With DFT-PBE, we obtain for Hf3SiO8 (space group #71) (-1.6% uniaxial deformation along [010]) a V/N of 11.3 A^3/atom.

With DFT-PBEsol, we obtain for Hf2ZrC2N (space group #164) a V/N of 12.1 A^3/atom.

With DFT-PBE, we obtain for Ag7MnAs4 (space group #111) (at 1 GPa) a V/N of 20.7 A^3/atom.

With DFT-PBEsol, we obtain for BaFe2PAs (space group #107) (+1.5% isotropic strain within the (110) plane) a V/N of 18.4 A^3/atom.

Calculations on CdZnTe2 (space group R3m) with DFT-PBEsol yield a V/N of 31.1 A^3/atom.

With DFT-PBEsol, we obtain for Fe3PtSeTe3 (space group #156) (remark: doubtful) a V/N of 17.7 A^3/atom.

With RPBE, we obtain for Ga3AlO6 (space group Cm) a V/N of 11.0 A^3/atom.

With DFT-PBE, we obtain for Sc4Ga3PN8 (space group #6) a V/N of 12.8 A^3/atom.

With optB88-vdW, we obtain for GeBiSbTe4 (space group #8) a V/N of 33.1 A^3/atom.

With vdW-DF-cx, we obtain for Ag2AuSn (space group #156) (+0.5% isotropic strain within the (0001) plane) a V/N of 19.4 A^3/atom.

With DFT-PBE, we obtain for Tm2Mn3Rh9As7 (space group #174) a V/N of 15.9 A^3/atom.

With SevenNet-l3i5+D3(BJ) (machine-learned potential), we obtain for ordered In0.75Ga0.25Se (space group #156) (-1% uniaxial deformation along [11-20]) a V/N of 28.4 A^3/atom.

With DFT-PBEsol, we obtain for B1 HfN a V/N of 11.3 A^3/atom. Experimentally, it has a volume of 11.53 Å³/atom (diffraction).

With DFT (LDA), we obtain for Cs2FeCdC6N6 (space group #225) a V/N of 18.3 A^3/atom.

With DFT-PBEsol, we obtain for Ti3C2Si (space group P63/mmc) a V/N of 11.8 A^3/atom. Measurements on it find a volume of 12.06 Å³/atom (diffraction).

With EAM (force field), we obtain for Pt2CuAl (space group P4/mmm) (+1.2% uniaxial strain along [001]) (remark: doubtful: it relaxed to a cell whose proportions differ from the given one's by over 8%) a V/N of 14.0 A^3/atom.